Ba(OH)₂ (C2, #5) / HSE06 hybrid DFT / calculated Eg^dir: 6.57 eV
Tc2Al2GeSi (P4mm) / r2SCAN meta-GGA / calculated Eg^dir: 0.97 eV
BiCl₃ (Cmc2₁, #36) / HSE06+D3 / calculated Eg^dir: 4.10 eV / density: 5.18 g cm⁻³; vs expt.: BiCl3 (Pna21): density 4.75 g/cm³ (printed as specific gravity)
PdAu2TiO6 (C2/m) / HSE06 hybrid DFT / calculated Eg^dir: 2.92 eV
La₂LuO₄I (P4/mmm, #123) / HSE06 hybrid DFT / calculated Eg^dir: 3.59 eV
Al₂TeO₆ (P3̄1m, #162) / HSE06 hybrid DFT / calculated Eg^dir: 3.67 eV
CsKWO4 (C2/m) / HSE06 hybrid DFT / calculated Eg^dir: 6.32 eV
Sm₂Bi₄O₉ (P2, #3) / HSE06 hybrid DFT (remark: 4f levels left out) / calculated Eg^dir: 2.14 eV
half-Heusler LuNiSb / HSE06 hybrid DFT / calculated Eg^dir: 1.48 eV
CaTaSbO₆ (P312, #149) / HSE06 hybrid DFT / calculated Eg^dir: 4.91 eV
MoB₂P₄ (P6₃/mmc, #194) / r2SCAN meta-GGA / calculated Eg^dir: 0.83 eV
Ra₃Ga₂O₅Br₂ (I4/mmm, #139) / HSE06 hybrid DFT / calculated Eg^dir: 2.35 eV
Na₂BaSnTe₄ (I4̄2m, #121) / HSE06 hybrid DFT / calculated Eg^dir: 1.13 eV
InAs4O6I (P6/mmm) / HSE06 hybrid DFT / calculated Eg^dir: 4.15 eV
Ba₂ZnN₂ (Ibam, #72) / r2SCAN+rVV10 / calculated Eg^dir: 0.64 eV
brannerite-type ZnV₂O₆ (C2/m, #12) / r2SCAN meta-GGA / calculated Eg^dir: 2.65 eV; vs expt.: smallest direct gap 2.6 eV (powder, diffuse reflectance)
Ca₂PCl (R3̄m, #166) / HSE06 hybrid DFT / calculated Eg^dir: 2.55 eV
MgPoO₃ (R3̄, #148) / HSE06 hybrid DFT / calculated Eg^dir: 3.26 eV
CaZrTeO6 (P312) / r2SCAN meta-GGA / calculated Eg^dir: 3.63 eV
CuBe₂AlTe₄ (I4̄2m, #121) / HSE06+D3 / calculated Eg^dir: 2.37 eV / density: 5.41 g cm⁻³ / decomposition energy ΔEd (compound minus competing phases): 21 meV/atom
CsSb₄O₆Cl (P6/mmm, #191) / HSE06 hybrid DFT / calculated Eg^dir: 3.97 eV
hexagonal antiperovskite Ba₃BiN / r2SCAN+rVV10 / calculated Eg^dir: 1.06 eV
Ag₂TeS₃ (Cc, #9) / HSE06 hybrid DFT / calculated Eg^dir: 2.27 eV
TlAlSi3P4 (Cm) / HSE06 hybrid DFT / calculated Eg^dir: 1.35 eV